{"compound": "ScAgGe(101̄0) surface", "space_group": "P6̄2m, no. 189", "system": "9.8-Å-thick slab", "method": "DFT (PBE)", "remark": "doubtful: it includes the strain energy of another functional's geometry", "surface energy per unit area [J m-2]": 1.4}
{"compound": "galena (PbS)", "space_group": "Fm-3m", "system": "(110) surface, 4.2 Å film", "method": "revPBE", "remark": "doubtful: it includes the strain energy of another functional's geometry", "surface energy per unit area [J m-2]": 0.1}
{"compound": "Ta2NbC3", "space_group": "I4/mmm", "system": "(110) surface, 6.7 Å film", "method": "DFT (PBE)", "surface energy per unit area [J m-2]": 1.5}
{"compound": "Pt", "space_group": "Fm-3m", "system": "(111) surface, 11.4 Å film", "method": "MEAM (force field)", "surface energy per unit area [J m-2]": 1.7, "observed": "Pt (Fm-3m): mean surface energy = 2.49 J/m² (by extrapolating the liquid's surface tension to 0 K)"}
{"compound": "ordered In₀.₅Al₀.₅N(100) surface", "space_group": "Pna2₁, no. 33", "system": "14.4-Å-thick slab", "method": "PET-OMAD-S (machine-learned potential)", "surface energy per unit area [J m-2]": 1.7}
{"compound": "NbMnGe(101̄0) surface", "space_group": "P6̄2m, no. 189", "system": "5.5-Å-thick slab", "method": "MACE-MPA-0 (machine-learned potential)", "surface energy per unit area [J m-2]": 2.0}
{"compound": "ordered Rb₀.₅Li₀.₅F(001) surface", "space_group": "C2/c, no. 15", "system": "11.6-Å-thick slab", "method": "DFT (PBEsol)", "surface energy per unit area [J m-2]": 0.4}
{"compound": "LaPd₂Zn(101̄0) surface", "space_group": "P6₃/mmc, no. 194", "system": "7.6-Å-thick slab", "method": "DFT (PBE)", "remark": "doubtful: it includes the strain energy of another functional's geometry", "surface energy per unit area [J m-2]": 1.4}
{"compound": "NiAs-type CrTe(112̄0) surface", "space_group": "P6₃/mmc, no. 194", "system": "4.1-Å-thick slab", "method": "DFT (PBE)", "surface energy per unit area [J m-2]": 0.3}
{"compound": "brookite (TiO₂)", "system": "(010) surface, 9.3-Å-thick slab", "method": "DFT-LDA", "remark": "doubtful: it includes the strain energy of another functional's geometry", "surface energy per unit area [J m-2]": 1.2, "observed": "TiO2 (brookite, Pbca): mean surface energy = 1 J/m² (calorimetry)"}
{"compound": "fluorite-type SrF₂(111) surface", "system": "10.0-Å-thick slab", "method": "WC", "remark": "doubtful: it includes the strain energy of another functional's geometry", "surface energy per unit area [J m-2]": 0.4, "observed": "surface energy = 0.42 J/m² (single crystal, (111) face, cleavage)"}
{"compound": "NaHg(001) surface", "space_group": "Cmcm, no. 63", "system": "10.7-Å-thick slab", "method": "DFT (PBEsol)", "remark": "doubtful: it includes the strain energy of another functional's geometry", "surface energy per unit area [J m-2]": 0.3}
{"compound": "TiMo", "space_group": "Cmme", "system": "(010) surface, 9.1 Å film", "method": "PET-OMat-S (machine-learned potential)", "surface energy per unit area [J m-2]": 2.1}
{"compound": "sinoite (Si₂N₂O)", "system": "(010) surface, 8.3-Å-thick slab", "method": "PBEsol+D3(BJ)", "remark": "doubtful: it includes the strain energy of another functional's geometry", "surface energy per unit area [J m-2]": 2.6}
{"compound": "2H-AlP(101̄0) surface", "system": "10.0-Å-thick slab", "method": "PBE+D3(BJ)", "remark": "doubtful: it includes the strain energy of another functional's geometry", "surface energy per unit area [J m-2]": 1.0}
{"compound": "CSi₃(112̄0) surface", "space_group": "R3m, no. 160", "system": "10.2-Å-thick slab", "method": "DFT (r2SCAN)", "surface energy per unit area [J m-2]": 0.9}
{"compound": "LiAuSn(101̄0) surface", "space_group": "P6₃/mmc, no. 194", "system": "8.2-Å-thick slab", "method": "DFT (PBE)", "surface energy per unit area [J m-2]": 0.9}
{"compound": "Ga₂AlN₃(112̄0) surface", "space_group": "P3m1, no. 156", "system": "4.7-Å-thick slab", "method": "DFT (PBEsol)", "surface energy per unit area [J m-2]": 2.2}
{"compound": "CoNiCu(112̄0) surface", "space_group": "P3m1, no. 156", "system": "3.7-Å-thick slab", "method": "EAM (force field)", "surface energy per unit area [J m-2]": 2.0}
{"compound": "2H-AlN(101̄0) surface", "system": "5.4-Å-thick slab", "method": "PET-OMAD-S (machine-learned potential)", "surface energy per unit area [J m-2]": 2.1}
{"compound": "ordered Cd₀.₄Zn₀.₆S(112̄0) surface", "space_group": "R3m, no. 160", "system": "3.9-Å-thick slab", "method": "MACE-MPA-0 (machine-learned potential)", "surface energy per unit area [J m-2]": 0.2}
{"compound": "Al₄SiO₈(001) surface", "space_group": "C2/m, no. 12", "system": "7.4-Å-thick slab", "method": "DFT-LDA", "remark": "doubtful: it includes the strain energy of another functional's geometry", "surface energy per unit area [J m-2]": 2.3}
{"compound": "BiCuSeO(100) surface", "space_group": "P4/nmm, no. 129", "system": "5.8-Å-thick slab", "method": "LDA+U", "remark": "doubtful: it includes the strain energy of another functional's geometry", "surface energy per unit area [J m-2]": 1.0}
{"compound": "CoNiCu₂(110) surface", "space_group": "Pmmm, no. 47", "system": "6.1-Å-thick slab", "method": "EAM (force field)", "surface energy per unit area [J m-2]": 1.7}